Computed values

Q: What does HSE give for TaBiSrBaO6 (P2_1)?
A: The theoretical direct gap E_g^dir is 4.05 eV, the theoretical fundamental gap including spin–orbit effects is 3.50 eV, the mass per unit volume is 7.69 g/cm3 and the energy above the convex hull of competing phases is 35 meV per atom.

Q: What does HSE06+D3 give for MoSeS (P6_3mc)?
A: The theoretical direct gap E_g^dir is 2.19 eV, the mass per unit volume is 6.43 g/cm3 and the energy above the convex hull of competing phases is 15 meV per atom.

Q: What does HSE give for BiZnHoO (P4/nmm) (remark: 4f levels left out)?
A: The theoretical direct gap E_g^dir is 1.02 eV.

Task: estimate the HSE result for Ta2O5 (C2).
Answer: theoretical direct gap E_g^dir 4.31 eV
When Ta2O5 (Amm2) is measured, the band gap is 4.0 eV (powder, diffuse reflectance).

Q: What does HSE give for TlKCs2F6 (Fm-3m)?
A: The theoretical direct gap E_g^dir is 6.08 eV.

Task: estimate the HSE result for La2NBrCl2 (C2/m).
Answer: theoretical direct gap E_g^dir 4.35 eV

Q: What does HSE give for Ca2RbCsF6 (Fm-3m)?
A: The theoretical direct gap E_g^dir is 9.03 eV.

Q: What does HSE give for PtPdS2 (Pmmm)?
A: The theoretical direct gap E_g^dir is 1.20 eV.